Simulation summary

| crystal | space group | case | method | result | measured |
|---|---|---|---|---|---|
| CrTaN$_{2}$ | R$\bar{3}$m | on the lattice of CrMoN2 | PBEsol | mean nearest-neighbor separation 2.068 Å; avg. NN distance at the Ta site (6 neighbors) 2.170 Å | - |
| D023 MnPd$_{3}$ | I4/mmm | - | PBE | volume 15.1 Å^3/atom | volume 14.83 Å³/atom (diffraction) |